{"formula": "BiAlO3", "sg": "P3m1", "xc": "DFT (PBEsol)", "calculated Eg (direct) [eV]": 1.663}
{"formula": "rhombohedral YLu₂ScO₆", "sg": "R3", "case": "(112̄0) biaxial strain, ε = +1%", "xc": "r2SCAN meta-GGA", "calculated Eg (direct) [eV]": 4.728}
{"formula": "rhombohedral Li₇SbO₆", "sg": "R3", "case": "shear strain of +1.2% between the [11̄00] and [112̄0] directions", "xc": "HSE06@PBE", "calculated Eg (direct) [eV]": 5.561}
{"formula": "α-quartz SiO2", "sg": "P3221", "experiment": "SiO2 (P42/mnm): optical gap 8.75 eV (single crystal, 290 K, optical absorption threshold)", "xc": "r2SCAN+D3(BJ)", "calculated Eg (direct) [eV]": 6.751}
{"formula": "MgZnHfSnO6", "sg": "R3", "xc": "DFT (PBEsol)", "calculated Eg (direct) [eV]": 3.163}
{"formula": "orthorhombic ordered PbS₀.₂₅Se₀.₂₅Te₀.₅", "sg": "Pmm2", "case": "(001) biaxial strain, ε = -1.6%", "xc": "DFT (PBEsol)", "remark": "doubtful: the gap is so narrow that the bands may be crossed or inverted", "calculated Eg (direct) [eV]": 0.130}
{"formula": "tetragonal HfSnO₄", "sg": "P4̄m2", "xc": "GW (G₀W₀@LDA)", "calculated Eg (direct) [eV]": 3.227}
{"formula": "γ-Li₃VO₄", "case": "uniaxial strain ε = -1.5% along [001]", "experiment": "unstrained Li3VO4 (Pmn21): optical gap 3.87 eV (single crystal, UV-visible transmission edge)", "xc": "r2SCAN meta-GGA", "calculated Eg (direct) [eV]": 4.310}
{"formula": "trigonal ordered In₀.₅Al₀.₅N", "sg": "P3m1", "case": "(0001) in-plane biaxial strain of +1.5%, no out-of-plane cell relaxation", "experiment": "In0.5Al0.5N (alloy, wurtzite, P63mc): optical gap 2.56 eV (film, sputtered on sapphire, degenerate n-type 10^20-10^21 cm-3, Burstein-Moss shifted)", "xc": "PBE0", "calculated Eg (direct) [eV]": 2.557}
{"formula": "rhombohedral ScIn₃O₆", "sg": "R3", "case": "(0001) biaxial strain, ε = +3%", "xc": "PBE0", "calculated Eg (direct) [eV]": 4.192}
{"formula": "hexagonal H₄PF", "sg": "P6₃mc", "xc": "r2SCAN meta-GGA", "calculated Eg (direct) [eV]": 6.249}
{"formula": "Li4ZrS3O", "sg": "Cmc21", "case": "+1.6% uniaxial strain along [100], other dimensions held", "xc": "HSE06@PBE", "calculated Eg (direct) [eV]": 3.846}
{"formula": "t-ZrO₂", "case": "(001) biaxial strain, ε = +3%", "experiment": "ZrO2 (tetragonal, P42/nmc): smallest direct gap 5.87 eV (film, nanostructure, 5 nm layers in Al2O3 nanolaminate, Al2O3 absorption subtracted, optical transmission and reflection)", "xc": "GW (G₀W₀@PBE)", "calculated Eg (direct) [eV]": 4.958}
{"formula": "tetragonal SnZnO₂", "sg": "P4mm", "case": "under 6 GPa", "xc": "HSEsol", "calculated Eg (direct) [eV]": 2.190}
{"formula": "Zn3In2S6", "sg": "P3m1", "experiment": "band gap 2.8 eV (optical absorption)", "xc": "DFT-LDA", "calculated Eg (direct) [eV]": 0.177}
{"formula": "SiGe5P8", "sg": "Pm", "xc": "HSE06 hybrid DFT", "calculated Eg (direct) [eV]": 0.476}
{"formula": "orthorhombic ordered PbHf₀.₅Zr₀.₅O₃", "sg": "Pmm2", "xc": "HSE06 hybrid DFT", "calculated Eg (direct) [eV]": 3.719}
{"formula": "KBr", "sg": "F-43m", "experiment": "KBr (NaCl structure, Fm-3m): band gap 7.5 eV (approximate value)", "xc": "BLYP", "calculated Eg (direct) [eV]": 4.137}
{"formula": "rhombohedral LiAgH₂", "sg": "R3̄m", "xc": "HSE06@PBE", "calculated Eg (direct) [eV]": 1.552}
{"formula": "Sc2Ge2Te5", "sg": "P-3m1", "case": "-1.6% biaxial strain in the (0001) plane", "xc": "r2SCAN meta-GGA", "calculated Eg (direct) [eV]": 0.726}
{"formula": "monoclinic ordered Sn₀.₂₅Si₀.₇₅O₂", "sg": "C2", "case": "under 6 GPa", "xc": "PBE0@PBE", "calculated Eg (direct) [eV]": 5.955}
{"formula": "Suzuki phase Li₆MgF₈", "xc": "HSE06@PBE", "calculated Eg (direct) [eV]": 10.74}
{"formula": "cubic ScN", "sg": "Fm3̄m", "case": "in the unit cell of InN", "experiment": "unstrained ScN (rock-salt, Fm-3m): smallest direct gap 2.1 eV", "xc": "DFT (PBE)", "calculated Eg (direct) [eV]": 1.069}
{"formula": "h-BN", "sg": "P6₃/mmc", "case": "shear strain of +2.25% between the [112̄0] and [11̄00] directions", "experiment": "BN (hexagonal (layered), P63/mmc): smallest direct gap 6.42 eV (film, 300 K, photocurrent excitation spectroscopy)", "xc": "DFT-LDA", "calculated Eg (direct) [eV]": 3.384}